First-principles data

At the PET-MAD-S 1.6 (machine-learned potential) level, SrTlGaP2 (C2/m) shows a bulk modulus of 52 GPa. According to LDA, Nb2Te (#129) has a density of states N(E) averaged over approximately EF ± 0.4 eV of 0.691 states/eV per atom. According to HSE12s, CrNY2 (#166) (under biaxial strain of +1.5% in the (0001) plane) has a V/N of 22 Å³ per atom. At the DD-RSH-CAM level, InPS4 (#82) (uniaxial [001] strain of +1.5%, laterally clamped) shows a calculated Eg^dir of 4.161 eV. Experiment gives unstrained InPS4 (I-4) a band gap of 3.44 eV. At the r²SCAN level, NbO9TiW (#156) (same cell size and shape as NbWIrO9) shows a spin polarization P close to the Fermi level of -81.07 %. According to vdW-DF-C09, CoAl2 (Fm-3m) has a density of states N(E) averaged over approximately EF ± 0.2 eV of 0.627 states/eV per atom, a ⟨vF⟩ of 5.656 10⁵ m/s, a G_Hill of 51.23 GPa, a Young's modulus E in the Hill approximation of 134.8 GPa, an elastic modulus C11 of 201.6 GPa and an elastic modulus C12 of 82.11 GPa. At the GGA-PBEsol level, BaCa2S3 (#71) shows a V/N of 27 Å³ per atom. At the PET-OMAD-S (machine-learned potential) level, Cu3Ir (#47) shows a heat of formation of 0.1 eV atom⁻¹. According to HISS, SrPtGa2Si (I4mm) has a calculated bandgap energy of 0.0 eV. At the PET-OMat-S (machine-learned potential) level, L1₂-ordered AgPt3 (-1% [110] uniaxial strain) shows a V/N of 16 Å³ per atom. Experimentally, unstrained AgPt3 (Pm-3m) has a volume of 14.83 Å³/atom (diffraction). According to rev-vdW-DF2, Ti2MoB2 (P4/mbm) has a V/N of 11 Å³ per atom. At the SG4 level, Mo2Nb3Ru2 (#166) shows a V/N of 16 Å³ per atom. At the PET-OMat-S (machine-learned potential) level, Sc6Co2Ni3Pt (I4mm) shows a G_Hill of 40.66 GPa, a Young's modulus E in the Hill approximation of 108.8 GPa, a highest phonon frequency at q = 0 for the cell used in the calculation of 266.0 1/cm, an enthalpy of mixing ΔH_mix from the P4/mmm end members Sc3CoNi2 and Sc3CoPt2 of -4.421 meV/atom, a VRH Poisson's ratio of 0.338 and an isotropic aggregate VP of 5.038 km/s. At the r2SCAN+D3(BJ)-ATM level, Bi2CsMg4Sb (#123) (remark: doubtful) shows an effective mass of electrons of 0.35 m_e. At the SevenNet-l3i5 (machine-learned potential) level, Sr2CuO2F2 (I4/mmm) shows a heat of formation of -2.6 eV atom⁻¹. According to GGA-PBEsol, BaNiO3 (#186) (+1.5% [11-20] uniaxial strain) has a lattice parameter along the a axis of 5.586 Å, a unit cell dimension c of 4.787 Å, a crystallographic density Dx of 6.203 g cm⁻³, an average nearest-neighbour interatomic distance of 2.052 Å, a shortest Ba nearest-neighbour distance of 2.794 Å and a distance from Ba to its farthest first-shell neighbor of 3.542 Å. When unstrained BaNiO3 (P63mc) is measured, a = 5.631, c = 4.808 Å (diffraction). According to AM05, BCaRh2Zn2 (#123) has a density of states N(E) averaged over approximately EF ± 0.2 eV of 0.362 states/eV per atom. At the HISS+SOC level, Ag3BiMg2O6 (#12) (same cell size and shape as Na3Mg2BiO6) (remark: doubtful) shows a calculated Eg^dir of 2.274 eV. At the HSE03 level, Al3CdGe2Y3 (#189) shows a V/N of 21 Å³ per atom. At the HSE level, L10 InMg shows a softest optical mode frequency at q = 0 (negative if unstable) of 139.4 1/cm. At the r²SCAN level, AgPdZr4 (#97) shows a softest optical mode frequency at q = 0 (negative if unstable) of 99.71 1/cm. At the r²SCAN level, Ti2Zn (#194) (same cell size and shape as Ti2Al) (remark: doubtful: the cells may be in different spin or electronic states, so their differences needn't come from the stated change) shows a ρ0λ along c of 33.53 10⁻¹⁶ Ω m². According to GGA-PBEsol, InLiPtZr (#216) has a V/N of 17 Å³ per atom. At the HSE level, LiBaInSb2 (I-4m2) shows a calculated Eg^dir of 0.545 eV.